Computed values

| formula | space group | system | functional | remark | result | experiment |
|---|---|---|---|---|---|---|
| CsRb2CeCl6 | R3 | - | r²SCAN | - | shear modulus (Hill average) 4.06 GPa; Young's modulus (Hill average) 11.07 GPa; elastic constant C11 22.46 GPa; elastic constant C12 15.11 GPa; elastic constant C13 10.57 GPa; elastic constant C33 13.25 GPa | - |
| BaB2SiO6 | R-3 | - | r²SCAN | - | lowest optical phonon at the zone centre (negative if imaginary) 119.8 cm⁻¹; mean lattice thermal conductivity at 300 K 7.916 W/(m K); lattice thermal conductivity across the c axis at 300 K 10.39 W/(m K); lattice thermal conductivity along the c axis at 300 K 2.972 W/(m K); mean lattice thermal conductivity at 300 K with a single isotope of each element 7.985 W/(m K) | - |
| Hf4N2AsTe | P-6m2 | - | HSEsol | - | density of states within about 0.2 eV of the Fermi level 0.323 states/eV per atom | - |
| SrCaNI | R-3m | - | r²SCAN | - | electron effective mass 0.53 electron masses | - |
| Cu3VS3Te | R3m | - | LDA+U | - | volume 19.9 Å³ per atom | - |
| NaBaSeF | P4/nmm | - | PBEsol | - | elastic Debye temperature 249.6 K | - |
| ordered HfTa1.5Nb0.5C3 | P-3m1 | - | AM05 | - | density of states within about 0.4 eV of the Fermi level 0.291 states/eV per atom | - |
| LiMgBO3 | P-1 | - | r²SCAN | - | calculated band gap 5.52 eV | - |
| Na2Fe2OTe2 | I4/mmm | - | PBEsol | - | elastic constant C13 26.65 GPa; elastic constant C33 52.97 GPa; elastic constant C44 13.80 GPa; largest spin moment on one atom 3.211 μB; Poisson's ratio (Hill average) 0.317; longitudinal speed of sound in a polycrystal 3.638 km/s | - |
| W2MoCr | Fm-3m | with the lattice vectors of V2MoCr | LDA | - | magnetic moment 0.00 μB per atom | - |
| SO3 | Pnna | - | PBEsol | - | lowest optical phonon at the zone centre (negative if imaginary) 129.5 cm⁻¹; mean lattice thermal conductivity at 300 K 12.37 W/(m K); mean lattice thermal conductivity at 300 K with a single isotope of each element 12.38 W/(m K) | - |
| RbAgHfF6 | P312 | - | PET-MAD-S 1.6 (machine-learned potential) | - | formation energy -3.23 eV per atom | - |
| cubic BN | - | [110], [001] shear strain component = +2.25% | AM05 | - | calculated smallest direct gap 8.434 eV | BN (hexagonal (h-BN), P63/mmc): smallest direct gap 6.4 eV (film, 300 K, photocurrent spectroscopy) |
| In3Sb2 | P-3m1 | - | HSE03 | - | lowest optical phonon at the zone centre (negative if imaginary) 52.05 cm⁻¹ | - |
| RuAsTe | P21/c | - | DD-RSH-CAM+SOC | - | calculated band gap 1.52 eV | - |
| SrNiSO6 | P312 | - | PBEsol | - | volume 11.4 Å³ per atom | - |
| MgCu5 | Cmmm | - | PBEsol | - | density of states within about 0.2 eV of the Fermi level 0.311 states/eV per atom; shear modulus (Hill average) 49.02 GPa; Young's modulus (Hill average) 130.4 GPa; Poisson's ratio (Hill average) 0.330; longitudinal speed of sound in a polycrystal 5.008 km/s; transverse speed of sound in a polycrystal 2.521 km/s | - |
| CoNiAl2 | Cm | - | r²SCAN | - | density 6.053 g/cm³; mean distance to the nearest neighbour 2.432 Å; lattice constant a 8.762 Å; lattice constant b 2.759 Å; lattice constant c 4.077 Å; β of the conventional cell 107.2 ° | - |
| As4O2S2TeSe | Cm | - | r²SCAN+D3(BJ) | - | volume 20.9 Å³ per atom | - |
| Y4Te3S4 | C2/m | +2.4% shear strain between [100] and [010] | r²SCAN | - | energy relative to the unstrained cell 1.202 meV/atom; shear stress 0.574 GPa | - |
| Rh2Cu3 | I4/mmm | - | PBEsol | - | volume 12.4 Å³ per atom | - |
| HfSe3 | P21/m | [100], [010] shear strain component = +2.25% | HSE06+D3(BJ) | without LO-TO splitting | highest zone-center phonon 301 cm⁻¹ | unstrained HfSe3 (type B, P21/m): highest zone-centre phonon 296 cm⁻¹ (Ag diatomic stretching mode, Raman scattering) |
| NiCuTe | F-43m | - | LDA | - | density of states within about 0.2 eV of the Fermi level 0.475 states/eV per atom; mean Fermi velocity 6.449 10⁵ m/s; shear modulus (Hill average) 22.63 GPa; Young's modulus (Hill average) 64.06 GPa; elastic constant C11 150.1 GPa; elastic constant C12 114.8 GPa | - |
| B5P3Sb2 | R3m | - | PET-MAD-S 1.6 (machine-learned potential) | - | volume 14.2 Å³ per atom | - |
| η-AuSn4 | Ccce | +3% [100] uniaxial strain, lateral dimensions fixed | HSE06 | - | density of states within about 0.2 eV of the Fermi level 0.415 states/eV per atom; uniaxial stress, positive in tension 2.698 GPa | - |
| ordered Rb2Se0.5Te0.5 | R-3m | biaxially strained by -3.6% in the (11-20) plane, cell otherwise fixed | r²SCAN | - | calculated smallest direct gap 2.407 eV | - |
| ordered In0.4Al0.6N | R3m | biaxial ε∥ = +1%, (0001) plane | PBEsol | without LO-TO splitting | highest zone-center phonon 811 cm⁻¹ | - |
| CaCu2GaSi | I4mm | - | LAK | - | volume 17.4 Å³ per atom | - |
| CuAlBr4 | I-4 | - | r²SCAN | - | lowest optical phonon at the zone centre (negative if imaginary) 44.08 cm⁻¹; mean lattice thermal conductivity at 300 K 0.562 W/(m K); lattice thermal conductivity across the c axis at 300 K 0.451 W/(m K); lattice thermal conductivity along the c axis at 300 K 0.784 W/(m K); mean lattice thermal conductivity at 300 K with a single isotope of each element 0.563 W/(m K) | - |
| ordered Pb2Cd0.5Hg0.5S2Se | P1 | - | r²SCAN | - | formation energy -0.58 eV per atom | - |
| ordered Sr0.5Ca1.5Zn | P4/mmm | - | SCAN+rVV10 | doubtful: it includes the strain energy of another functional's geometry | formation energy -0.16 eV per atom | - |
| LaFe2Ge2 | I4/mmm | - | LDA | - | density of states within about 0.2 eV of the Fermi level 0.777 states/eV per atom | - |